DFT results

GGA-PBEsol predicts that InNa<sub>5</sub>F<sub>8</sub> (I-4, tetragonal) (remark: doubtful: differences from other cells or methods may come from unequal k-meshes, smearings or other settings) has a median energy of the optical transitions of 13.16 eV.
HSE gives Tl<sub>3</sub>SeO<sub>3</sub>F<sub>3</sub> (R3, rhombohedral) (on the lattice of Tl3TeO3F3) a calculated band gap of 3.6 eV.
HLE17 predicts that ScY<sub>5</sub>Sb<sub>6</sub> (C2/m, monoclinic) (-0.75% biaxial strain in the (001) plane) has a density of states within about 0.4 eV of the Fermi level of 0.126 states/eV per atom.
When unstrained GeO2 (rutile, P42/mnm) is measured, the band gap is 4.68 eV (10 K, optical absorption). HSE predicts that GeO<sub>2</sub> (C2/m, monoclinic) (-0.5% uniaxial strain along [001]) has a calculated band gap of 5.6 eV.